DFT results

rVV10 predicts that SnGa4Se7 [#7] has a V/N of 28 Å³/atom. Measurements on it find a volume of 26.25 Å³/atom (293 K, diffraction). BLYP predicts that hexagonal Mn3Ge has a V/N of 13 Å³/atom. rVV10 gives cubic perovskite MnKF3 [#221] an incompressibility of 69 GPa. As measured, MnKF3 (Pm-3m) has a bulk modulus of 63.22 GPa (perovskite, single crystal, 298 K, isothermal, ultrasonic pulse). vdW-DF2 predicts that double perovskite WNiBa2O6 has a V/N of 14 Å³/atom. As measured, it has a volume of 13.11 Å³/atom (diffraction). r2SCAN+D3 gives orthorhombic YF3 [Pnma] a V/N of 12 Å³/atom. In experiments on it, the volume is 11.95 Å³/atom (diffraction). RPBE predicts that tetragonal BaO2 [#139] has a heat of formation of -1.7 eV/atom. In the lab, BaO2 (I4/mmm) shows a formation enthalpy of -630 kJ/mol (tetragonal, 298 K). r2SCAN-L predicts that hcp Mg [#194] has a unit-cell parameter a of 3.133 angstrom and a length of lattice vector c of 5.138 angstrom. When it is measured, a = 3.21, c = 5.21 Å (hcp, 298 K). vdW-DF-cx gives n = 2 Ruddlesden–Popper Ti2Sr3O7 a V/N of 13 Å³/atom. Measurements on it find a volume of 12.92 Å³/atom (diffraction). PBE+D3 predicts that BaGa2Si2O8 [C2/c] has a heat of formation of -2.6 eV/atom. MS2 gives SnZr2C MAX phase [#194] a shear modulus of a randomly oriented polycrystal of 88.0 GPa, a polycrystalline Young's modulus E of 217 GPa, an isotropic Poisson ratio ν of 0.233, a c11 of 241 GPa, a c12 of 65.0 GPa and a c13 of 92.1 GPa. In experiments on it, the Young's modulus is 178 GPa (211 MAX phase). HSE06+D3 gives Li2SiO3 [#36] a unit-cell parameter a of 9.238 angstrom, a lattice constant b of 5.292 angstrom and a length of lattice vector c of 4.605 angstrom. When it is measured, a = 9.394, b = 5.404, c = 4.649 Å (298 K, diffraction, on the paper's own axes). HSE06 predicts that NiMn [#123] has a V/N of 13 Å³/atom. When it is measured, the volume is 11.89 Å³/atom (diffraction).